Compound & Symmetry & Case & expt. & Method & Remark & Result \\
\hline
La2Ge & I4/mmm & compare: elements & - & RPBE & - & volume calculated with the RPBE functional 31.45 Å³ per atom; RPBE enthalpy of formation ΔH$_f$ at 0 K -0.604 eV atom⁻¹; highest RPBE on-site magnetic moment 0.09 Bohr magnetons \\
Ba$_8$Fe$_7$GaSi$_4$O$_{28}$ & P2 & compare: mixture & - & RPBE & - & volume calculated with the RPBE functional 16.69 Å³ per atom; RPBE enthalpy of formation ΔH$_f$ at 0 K -2.208 eV atom⁻¹; highest RPBE on-site magnetic moment 3.39 Bohr magnetons \\
In6SnO7(OH)7 & P1 & compare: mixture & - & RPBE & - & volume calculated with the RPBE functional 10.88 Å³ per atom; RPBE enthalpy of formation ΔH$_f$ at 0 K -1.191 eV atom⁻¹ \\
In$_3$S$_4$ & Fd$\bar{3}$m & compare: mixture & volume 22.02 Å³/atom (diffraction) & RPBE & - & volume calculated with the RPBE functional 25.87 Å³ per atom; RPBE enthalpy of formation ΔH$_f$ at 0 K -0.450 eV atom⁻¹ \\
Sr$_3$Nb$_3$Mo$_4$S$_{14}$F$_3$ & P$\bar{6}$ & compare: elements & - & RPBE & - & volume calculated with the RPBE functional 21.50 Å³ per atom; RPBE enthalpy of formation ΔH$_f$ at 0 K -1.496 eV atom⁻¹ \\
K$_7$GeO$_4$(PO$_4$) & P2$_1$ & compare: mixture & - & RPBE & - & volume calculated with the RPBE functional 20.97 Å³ per atom; RPBE enthalpy of formation ΔH$_f$ at 0 K -1.750 eV atom⁻¹ \\
DyCu2In & Fm-3m & compare: mixture & volume 17.91 Å³/atom (diffraction) & RPBE & 4f levels left out & volume calculated with the RPBE functional 18.99 Å³ per atom; RPBE enthalpy of formation ΔH$_f$ at 0 K -0.316 eV atom⁻¹ \\
SrCu$_9$Zn$_4$ & I4/mcm & compare: mixture & - & RPBE & - & volume calculated with the RPBE functional 15.45 Å³ per atom; RPBE enthalpy of formation ΔH$_f$ at 0 K -0.114 eV atom⁻¹ \\
gallium bismide & P4/nmm & compare: elements & - & RPBE & - & volume calculated with the RPBE functional 29.35 Å³ per atom; RPBE enthalpy of formation ΔH$_f$ at 0 K 0.048 eV atom⁻¹ \\
yttrium tungstate & P$\bar{1}$ & compare: structure & Y2W3O12 (Pbcn): formation enthalpy -4740 kJ/mol & RPBE & - & volume calculated with the RPBE functional 17.75 Å³ per atom; RPBE enthalpy of formation ΔH$_f$ at 0 K -2.553 eV atom⁻¹ \\